With r2SCAN, we obtain for In4Au4BiSb3 (P-43m) (remark: without LO-TO splitting) a highest zone-center phonon of 134 cm⁻¹.
Calculations on ZnGa2GeO6 (P-3m1) with LDA (remark: without LO-TO splitting) yield a highest zone-center phonon of 800 cm⁻¹.
With PBEsol, we obtain for RuPtNiAl3 intermetallic (P4mm) (remark: without LO-TO splitting) a highest zone-center phonon of 407 cm⁻¹.
Calculations on ordered In0.25Ga0.75P0.25Sb0.75 (P3m1) (-3% [1-100] uniaxial strain) with r2SCAN yield a density of states within about 0.2 eV of the Fermi level of 0.068 states/eV per atom, an energy relative to the unstrained cell of 6.314 meV/atom and a uniaxial stress, positive in tension of -2.409 GPa.
Calculations on ordered Zn0.8Hg0.2Te (R3m) (using the Cd4HgTe5 cell parameters) with PBEsol (remark: without LO-TO splitting) yield a highest zone-center phonon of 158 cm⁻¹.
Calculations on Pt3IrSi2 (P-4m2) with AM05 yield a volume of 14.9 Å³ per atom.
With TM, we obtain for Ti4Al3 (P6/mmm) a volume of 16.0 Å³ per atom.
Calculations on Sc2AgAl (P4/mmm) with PBEsol (remark: without LO-TO splitting) yield a highest zone-center phonon of 280 cm⁻¹.
With r2SCAN, we obtain for Ir2PtZn4 intermetallic (Cmmm) a density of 13.30 g/cm³, a mean distance to the nearest neighbour of 2.568 Å, a lattice constant a of 5.875 Å, a lattice constant b of 8.458 Å, a lattice constant c of 4.225 Å and a mean distance from the Pt site to its 12 nearest neighbours of 2.720 Å.
Calculations on Cs2HgSnS4 (C2) with r2SCAN (remark: without LO-TO splitting) yield a highest zone-center phonon of 363 cm⁻¹.
With r²SCAN-L, we obtain for RuSi (ruthenium silicide) (Cmcm) a density of states within about 0.2 eV of the Fermi level of 0.772 states/eV per atom and a mean Fermi velocity of 4.201 10⁵ m/s.
Calculations on ScFeO3 (scandium iron oxide) (Amm2) with HSE06 (remark: not the ground state) yield a largest spin moment on one atom of 4.010 μB. In experiments on ScFeO3 (R3c), the ordered moment is 3.71 μB (for Fe, 5 K, neutron powder diffraction).
Calculations on Sr2Pd3 intermetallic (Immm) with MACE-MPA-0 (machine-learned potential) yield a volume of 24.3 Å³ per atom.
Calculations on Cu3AlNi2 intermetallic (P3m1) (using the Ru3AlNi2 cell parameters) with PBEsol yield a magnetic moment of 0.06 μB per atom.
Calculations on Li2YGaTe4 (I-4) with r2SCAN yield a volume of 33.7 Å³ per atom.
Calculations on WPt2Ni intermetallic (P4/mmm) with WC (remark: doubtful: the smearing may have much effect on the result) yield a magnetic moment of 0.00 μB per atom.